With GFN1-xTB (tight binding), we obtain for the V_Se[0] defect (next to 2 Mo and 1 W) in NbW₂MoSe₈ (space group Pmm2) (24-site supercell) a DOS within ~0.4 eV of E_F of 0.377 states/eV per atom.
With r²SCAN+D3(BJ), we obtain for the V_S[0] defect (site 4 of 4) in ordered W₀.₂₅Mo₀.₇₅S₂ (space group Pmm2) (24-atom cell, chemical potentials of the pure elements) an E_f of 3.4 eV.
With PET-OMAD-S (machine-learned potential), we obtain for rock-salt LaN (space group Fm-3m) a V/N of 18 A^3/atom. As measured, it has a volume of 18.30 Å³/atom (diffraction).
With PBE, we obtain for a (100)-oriented surface of ordered Sr₀.₅Ca₀.₅TiO₃ (space group I4̄2m) (10.8 Å thin film) an electron affinity of 3.8 eV.
With PBEsol, we obtain for Cd2Al4S7O (space group R3m) a formation energy referenced to the Fd3̄m phases of CdAl₂O₄ and CdAl₂S₄ of 81.06 meV per atom.
Calculations on chalcopyrite AgGaSe2 (space group I-42d) with SevenNet-l3i5 (machine-learned potential) yield an E_form of -0.5 eV/atom. Experimentally, AgGaSe2 (I-42d) has a formation enthalpy of -239.4 kJ/mol (298 K, EMF).
With PBEsol, we obtain for a (010)-oriented surface of CoNiB₂ (space group Amm2) (5.7 Å thin film) an average nearest-neighbor distance of 1.903 Å, a slab thickness d between the centres of the outermost atoms of 4.176 Å and a closest atom–atom distance of 1.747 Å.
Calculations on a (100)-oriented surface of PtNiSi₂ (space group Pmn2₁) (7.0 Å thin film) with MACE-MPA-0 (machine-learned potential) yield an E_surf of 1.6 J/m^2.
Calculations on the (001) surface of CdSe2O5 (space group C2/c) (5.2 Å film) with PBEsol+D3 yield an ionization potential of 6.5 eV.
With MACE-MPA-0+D3(BJ) (machine-learned potential), we obtain for In4SbP3 (space group P-43m) a V/N of 28 A^3/atom.
With PBEsol, we obtain for the V_B[0] defect (site 1 of 5) in B₅NP₄ (space group Cm) (30-site supercell) (remark: doubtful) a total spin moment m_s of the cell of 0.102 μ_B and a max. atomic spin moment m_s of 0.017 μ_B.
Calculations on a sheet of TiCrBr3Cl3 with PBEsol yield a max. atomic spin moment m_s of 2.868 μ_B.
Calculations on LaPt₅ (space group P6/mmm) with PW91 yield a DOS within ~0.4 eV of E_F of 0.699 states/eV per atom.
With PBEsol, we obtain for a neutral Al-on-W antisite (next to 8 Al and 4 Ni) in W2NiAl5 (space group P4/mmm) (32-atom cell) a DOS within ~0.4 eV of E_F of 0.392 states/eV per atom and a max. atomic spin moment m_s of 0.000 μ_B.
Calculations on a (100)-oriented surface of ZrTiN (space group Cmmm) (10.4 Å thin film) with r²SCAN+SOC (remark: doubtful: it includes the strain energy of another functional's geometry) yield an E_surf of 2.1 J/m^2.
Calculations on TaV (space group P2₁/m) with PBE yield a DOS within ~0.2 eV of E_F of 1.559 states/eV per atom and an average electron speed at the Fermi level of 3.136 10⁵ m/s.